When Ge₂Ga₂Te₅ (Cm) is calculated with optB88-vdW, the calculated band-gap energy is 0.0 eV.
We ran DFT-LDA on LaSc (P4/mmm) ((001) biaxial strain, ε = -2%) and found that its calculated band-gap energy is 0.0 eV.
We ran r2SCAN+D3(BJ) on Ti2Sn2S5Se3 (Pm) (-0.8% uniaxial strain along [100]) and found that its calculated band-gap energy is 0.0 eV.
We ran PBE+D3 on LiAgF₄ (P2₁/c) (pressurized to 5 GPa) and found that its calculated band-gap energy is 1.7 eV.
When Al₄PSb₃ (P4̄m2) is calculated with GW (G0W0@PBE), the calculated band-gap energy is 1.4 eV.
When YNb (Pm-3m) is calculated with DFT (PBE), the calculated band-gap energy is 0.0 eV.
When zinc blende gallium phosphide is calculated with PBE0@PBE, the calculated band-gap energy is 2.9 eV. Measurements on it find a band gap of 2.26 eV (zinc blende, indirect).
When M'-yttrium tantalate (P2/c) ((010) biaxial strain, ε = -1%) is calculated with GLLB-SC, the calculated band-gap energy is 6.7 eV. When unstrained YTaO4 (P2/c) is measured, the band gap is 5.1 eV (powder, absorption edge and luminescence excitation).
We ran HSE06 hybrid DFT on pyrochlore La2Ti2O7 (Fd-3m) (-1% biaxial strain in the (001) plane) and found that its calculated band-gap energy is 4.5 eV. Measurements on unstrained La2Ti2O7 (monoclinic perovskite, P21) find a band gap of 3.8 eV.
We ran r2SCAN meta-GGA on PbSb2O6-type strontium metaantimonate and found that its calculated band-gap energy is 3.7 eV. Experiment gives it a band gap of 5.0 eV (powder, optical).
We ran DFT (PBEsol) on a 2D form of TiMo₃S₆Se₂ (biaxial in-plane strain ε = +3%) (remark: doubtful: the gap is so narrow that the bands may be crossed or inverted) and found that its calculated band-gap energy is 0.1 eV.
We ran RPBE on Li₃Cu₃PAs (P3m1) (uniaxially strained by +2% along [11̄00]) and found that its calculated band-gap energy is 0.0 eV.
We ran LAK on a 2D form of platinum diselenide (PtSe₂) (uniaxial ΔL/L_0 = -0.5% along the in-plane direction orthogonal to a shortest lattice vector) and found that its calculated band-gap energy is 1.6 eV.
We ran HSE06@PBE on CdHgZn₃Te₅ (Cm) (uniaxially strained by +1% along [001]) and found that its calculated band-gap energy is 1.4 eV.
When GeNbAsO₆ (P312) is calculated with SCAN, the calculated band-gap energy is 1.1 eV.
When Pt₄Ni₂CuAgAl₈ (Imm2) ((001) biaxial strain, ε = +3%) is calculated with r2SCAN meta-GGA, the calculated band-gap energy is 0.0 eV.